Zr₂Ti₂C₃N [No. 166] by SCAN+rVV10 → volume per atom 11.4 Å3/atom
Au₃Mg [No. 139] by r²SCAN+SOC → volume per atom 17.1 Å3/atom; vs experiment: Au3Mg (Cmcm): volume = 16.92 Å³/atom (diffraction)
Fe5PtPdNi3 [Amm2] by r²SCAN → volume per atom 12.3 Å3/atom
Zr₃Sn₃Ta₂N₂ [No. 69] by GGA-PBEsol → volume per atom 18.0 Å3/atom
MoWGe₄ [No. 65], under 8 GPa by r²SCAN → volume per atom 14.5 Å3/atom
Si₇C [No. 25] by MS0 → volume per atom 17.3 Å3/atom
Hg₃Be₂Se₄Te [No. 44] by HSE → volume per atom 24.7 Å3/atom
epsilon-indium(III) sulfide, uniaxial [0001] strain of -0.75% by r²SCAN → volume per atom 22.2 Å3/atom; vs experiment: unstrained In2S3 (R-3c): volume = 21.83 Å³/atom (diffraction)
Mo5Ru3Ni2 [Cm], at 7.5 GPa by HSE → volume per atom 13.4 Å3/atom
Ta₂TiMoSi₄ [No. 25] by HSE → volume per atom 15.2 Å3/atom
Mg4PdZn2 [R-3m] by HSE → volume per atom 18.8 Å3/atom
Ga5InP4Sb2 [P3m1] by PET-OMAD-S (machine-learned potential) → volume per atom 23.6 Å3/atom
KHgH3 [Pm-3m] by HSE → volume per atom 13.7 Å3/atom
rock-salt ScSe [Fm-3m], -3% biaxial strain in the (111) plane by SevenNet-0 (machine-learned potential) → volume per atom 20.2 Å3/atom; vs experiment: unstrained ScSe (Fm-3m): volume = 20.09 Å³/atom (diffraction)
GeSiC [No. 164] by GFN1-xTB (tight binding) → volume per atom 16.1 Å3/atom
Ba₅Mg [No. 189] by r²SCAN → volume per atom 54.8 Å3/atom